Simulation summary

HfTiMoCo (space group P4mm) | r²SCAN | mass density: 10.03 g/cm³ | average nearest-neighbour interatomic distance: 2.703 Å | unit-cell parameter a: 3.164 Å | lattice parameter c: 6.309 Å | average distance from the Co site to its 14 nearest neighbors: 2.904 Å
potassium lithium hafnium selenide (K2Li2HfSe4) (space group C2/m, no. 12) | rev-vdW-DF2 | formation energy: -1.4 eV/atom
barium titanium tin oxide (Ba2TiSnO6) (space group Amm2, no. 38) | GGA-PBEsol | θ_D^el: 505.9 K
cesium scandium sulfide (CsScS2) (space group P6_3/mmc, no. 194), uniaxial ε_[1-100] = -4.5%, ε_⊥ = 0 | HISS | computed E_g: 2.8 eV
thallium gallium fluoride (TlGaF6) (space group R-3, no. 148) | GGA-PBEsol | softest optical mode frequency at q = 0 (negative if unstable): 116.6 cm⁻¹ | direction-averaged optical dielectric constant: 2.761 | direction-averaged n(0): 1.662 | extraordinary minus ordinary refractive index: 0.026
Ag2Ga2SSe3 (space group C2, no. 5), (001) in-plane biaxial strain of +1.6% | r²SCAN (remark: without LO-TO splitting) | top zone-centre optical mode: 328 cm⁻¹
Ag6In intermetallic (space group C2/m, no. 12) | GGA-PBEsol | θ_D^el: 228.5 K
In3AlP2Sb2 (space group Pmm2, no. 25) | rSCAN | formation energy: -0.3 eV/atom
C40 tungsten disilicide, (10-10) in-plane biaxial strain of +1% | r²SCAN | lattice parameter c: 6.675 Å | mass density: 9.810 g/cm³ | average nearest-neighbour interatomic distance: 2.582 Å | shortest W nearest-neighbour distance: 2.591 Å | longest W bond length in the first coordination shell: 2.685 Å | out-of-plane strain ε_⊥ for the (10-10) orientation: -0.471 %; vs expt.: unstrained WSi2 (CrSi2 type (C40), P6222): density 10.12 g/cm³ (X-ray density); unstrained WSi2 (CrSi2 type, hexagonal, P6222): a = 4.614, c = 6.414 Å (300 K)
Ba2Rh2Si3Ge3 (space group C2, no. 5), uniaxial strain ε = -2.25% along [001] | r²SCAN (remark: without LO-TO splitting) | top zone-centre optical mode: 342 cm⁻¹
LaPd2Al intermetallic (space group Pmmn, no. 59), cell parameters taken from SrPd2Al | r2SCAN+rVV10 | computed E_g: 0.0 eV
Ir3In intermetallic (space group Pm-3m, no. 221), cell parameters taken from Pt3In | r²SCAN (remark: doubtful) | average Fermi velocity: 3.175 10⁵ m/s
barium metatantalate (BaTa2O6) (space group P-31m, no. 162), +3% biaxial (11-20) strain at constant perpendicular cell length | HISS | computed smallest valence-to-conduction band gap at the same k-point: 6.720 eV; vs expt.: unstrained BaTa2O6 (tetragonal, P4/mbm): band gap 3.8 eV
chalcopyrite MgSiAs2 (space group I-42d) | LDA | computed E_g: 1.0 eV; vs expt.: band gap 1.83 eV
strontium copper silver arsenide (Sr3CuAg2As3) (space group R32, no. 155), (10-10) in-plane biaxial strain of -3% | v2-sregTM | density of states within about 0.2 eV of the Fermi energy: 0.173 states/eV per atom
sodium ozonide (NaO3) (space group P2_1, no. 4), uniaxial strain ε = -1% along [001] | GGA-PBEsol | density of states within about 0.2 eV of the Fermi energy: 1.148 states/eV per atom